First-principles data

formula  space group  case  theory  remark  result  lab value
tetragonal CuIn2PSe2  I-4m2  -  PBEsol  -  volume 24.5 Å³/atom  -
tetragonal HfTa3V4  P4/mmm  -  PET-OMat-S (machine-learned potential)  -  formation energy 0.08 eV/atom  -
Ba2TiSnO6  P4/mmm  -  r2SCAN  -  calculated smallest direct gap 2.481 eV  -
NiAs-type VS  P63/mmc  -  PBEsol  -  formation energy -1.06 eV/atom  formation enthalpy -188 kJ/mol (B8, 298 K)
rhombohedral Ca2Ni3Ga  R-3m  -  r2SCAN+rVV10  -  volume 15.9 Å³/atom  -
monoclinic ordered Al0.75Ga0.25O  C2  (001) plane strained biaxially by +2%  PBEsol  -  onset of strong absorption (10 per μm) 2.614 eV; reflectance at 589 nm 17.39 %; refractive index at 589 nm 2.430; extinction coefficient at 589 nm 0.000; refractive index at 193 nm 2.094; extinction coefficient at 193 nm 0.944  -
cubic Ba4AsSe3  Pm-3m  -  PBEsol  -  density of states within about 0.2 eV of the Fermi level 0.535 states/eV per atom; shear modulus (Hill average) 19.12 GPa; Young's modulus (Hill average) 49.31 GPa; elastic constant C11 83.67 GPa; elastic constant C12 16.67 GPa; elastic constant C44 12.90 GPa  -
SrTa4O11  P6322  at 8 GPa  HSE06  -  volume 12.6 Å³/atom  SrTa4O11 (P6322) at ambient pressure: volume 13.05 Å³/atom (295 K, diffraction)
C40 NbSi2  P6422  -  PBEsol  -  formation energy -0.66 eV/atom  formation enthalpy -32.1 kcal/mol (298 K)
monoclinic CoPt4Ni8  C2/m  -  MACE-MPA-0 (machine-learned potential)  -  formation energy -0.07 eV/atom  -
rhombohedral BaIn2SnO6  R-3  -  HSE06  -  calculated band gap 3.95 eV  -
Zr3Sc3Rh4In6  Amm2  at 16 GPa  WC  -  calculated band gap 0.00 eV  -
rhombohedral Rh2Cu3  R-3m  -  r2SCAN+rVV10  -  volume 12.4 Å³/atom  -
tetragonal Pt4NiCu5  P4/mmm  (001) plane strained biaxially by +2%  r2SCAN  -  magnetic moment 0.07 μB/atom  -
CrCu3  Pmmn  +2% biaxial strain in the (001) plane  LDA  -  density of states within about 0.2 eV of the Fermi level 0.632 states/eV per atom; largest spin moment on one atom 3.008 μB  -
Ca2NiO4  I4/mmm  spins alternating (101) planes  r2SCAN  -  density 4.226 g/cm³; mean distance to the nearest neighbour 1.993 Å  -
C7H7NO2Se4  P21/c  on the lattice of C7H7NO2S4  rMS-RPBEl  -  hole mass (harmonic mean over directions) 2.616 m_e  -
C4H12I4N2  P-1  -  r2SCAN  -  lowest optical phonon at the zone centre (negative if imaginary) 35.18 cm⁻¹  -
rhombohedral Zr2IrRh3  R-3m  -  vdW-DF-C09  doubtful: it includes the strain energy of another functional's geometry  formation energy -0.64 eV/atom  -
Co2SiGe  Cm  +1.6% uniaxial strain along [001], other dimensions held  r2SCAN  -  calculated band gap 0.00 eV  -
orthorhombic C4H6O2  Fdd2  at a pressure of 8 GPa  rVV10  doubtful  hole mass (harmonic mean over directions) 1.679 m_e  -
monoclinic SrZn2YTe4  P2/m  -  r2SCAN  -  density of states within about 0.2 eV of the Fermi level 0.455 states/eV per atom; shear modulus (Hill average) 11.43 GPa; Young's modulus (Hill average) 31.19 GPa; Poisson's ratio (Hill average) 0.364; longitudinal speed of sound in a polycrystal 3.061 km/s; transverse speed of sound in a polycrystal 1.417 km/s  -
Zn7STe6  I-4m2  -  PBEsol  -  formation energy -0.43 eV/atom  -
Pt2GaSn  Fdd2  -  MACE-MPA-0 (machine-learned potential)  -  shear modulus (Hill average) 31.78 GPa; Young's modulus (Hill average) 86.79 GPa; Poisson's ratio (Hill average) 0.365; longitudinal speed of sound in a polycrystal 3.443 km/s; transverse speed of sound in a polycrystal 1.585 km/s; elastic Debye temperature 199.3 K  -
rhombohedral CuLuTe2  R-3m  -  HSE06  -  volume 26.2 Å³/atom  -
KScTe4  P4/nbm  on the lattice of KGdTe4  HSE06  -  calculated band gap 0.45 eV  -
trigonal ZrTa2Se4Te2  P3m1  -  LDA  -  density of states within about 0.2 eV of the Fermi level 0.583 states/eV per atom  -
C6H4BrNO  P21/c  -  r2SCAN+D3(BJ)-ATM  doubtful  electron effective mass 5.77 m_e  -
monoclinic SrN6  P21/m  +0.5% uniaxial deformation along [100]  r2SCAN  -  lattice constant a 5.331 Å; lattice constant b 4.032 Å; lattice constant c 9.433 Å; density 2.845 g/cm³; mean distance to the nearest neighbour 1.393 Å; shortest distance from Sr to its first shell of neighbours 2.698 Å  unstrained SrN6 (Fddd): density 2.73 g/cm³
TiP  I41md  -  r2SCAN  -  magnetic moment 0.38 μB/atom  -
orthorhombic Sr2Ta2O7  Cmc21  -1.5% uniaxial deformation along [010]  PBEsol  -  volume 13.8 Å³/atom  unstrained Sr2Ta2O7 (Cmc21): volume 13.84 Å³/atom (diffraction)
orthorhombic TiMoNiGa5  Pmm2  -  r2SCAN  -  density 7.853 g/cm³; mean distance to the nearest neighbour 2.595 Å; lattice constant a 3.636 Å; lattice constant b 3.725 Å; lattice constant c 8.603 Å; mean distance from the Ga site to its 12 nearest neighbours 2.777 Å  -